First-principles data

LDA predicts that GaIn2Sb3 (Imm2) (remark: without LO-TO splitting) has a top zone-centre optical mode of 211 cm-1. WC gives Ti4CoAlN2 (P-6m2) (+3% uniaxial strain along [0001]) a cell volume per atom of 12.4 Å³ per atom. PBE predicts that Pt3PdGe2Si2 (Pm) (-2.4% equibiaxial strain in (001)) has a density of states within about 0.2 eV of the Fermi energy of 0.285 states/eV per atom, a strain-induced change in total energy of 12.99 meV per atom and a mean in-plane stress σ_∥ (positive = tensile) of -5.250 GPa. WC gives Cu3PdAs2 (P-4m2) a density of states within about 0.2 eV of the Fermi energy of 0.352 states/eV per atom. GFN1-xTB (tight binding) predicts that Al5P2As3 (Imm2) has a lowest zone-center optical phonon frequency (negative if imaginary) of 61.05 cm-1. PBE predicts that InScN2 (P3m1) has a lowest zone-center optical phonon frequency (negative if imaginary) of 120.5 cm-1, an average high-frequency dielectric constant of 6.951 and a directionally averaged long-wavelength refractive index of 2.636. PBEsol predicts that ZrEuS2F2 (P4mm) has a cell volume per atom of 15.4 Å³ per atom. HSE06@PBE gives Ga2AlN3 (Cm) (-1.5% uniaxial strain along [100]) a computed bandgap of 3.91 eV. Experimentally, Ga2AlN3 (alloy, P63mc) has a band gap of 4.09 eV (film, photoluminescence peak). PBE gives NiPtSi (F-43m) (ε_biax = +3% in the (110) plane, all other strains zero) a density of states within about 0.2 eV of the Fermi energy of 0.536 states/eV per atom and a mean Fermi speed of 5.466 10⁵ m/s. EAM (force field) gives L10 PdFe (P4/mmm) a VRH shear modulus G of 55.50 GPa, a Young's modulus (Voigt–Reuss–Hill average) of 150.6 GPa, a stiffness matrix element C11 of 268.0 GPa, a stiffness matrix element C12 of 105.9 GPa, a stiffness matrix element C13 of 156.8 GPa and a stiffness matrix element C33 of 202.2 GPa. PBEsol gives CdMgSSe (Pmm2) a cell volume per atom of 25.4 Å³ per atom. r²SCAN predicts that CdCs2SeSO6 (R3m) (remark: doubtful) has a hole effective mass m_h* harmonically averaged over directions of 7.322 m_e. SevenNet-l3i5 (machine-learned potential) gives Co3NiSi8 (Pmmm) (+1% uniaxial strain along [001]) a strain-induced change in total energy of 0.467 meV per atom and a σ (uniaxial, tension positive) of 1.195 GPa. EAM (force field) gives Ni2PdPt3Fe2 (Pmm2) (remark: without LO-TO splitting) a top zone-centre optical mode of 251 cm-1. PBEsol predicts that InGaO3 (R3c) (using the ScInO3 cell parameters) (remark: without LO-TO splitting) has a top zone-centre optical mode of 547 cm-1. PBEsol predicts that Sn2Cd2STe3 (Pmmm) has a ρ_calc of 6.765 g cm⁻³, an average nearest-neighbor distance of 2.922 Å, a lattice parameter a of 4.197 Å, a cell length b of 6.085 Å, a lattice constant c of 8.430 Å and an average distance from the Cd site to its 6 nearest neighbors of 2.997 Å.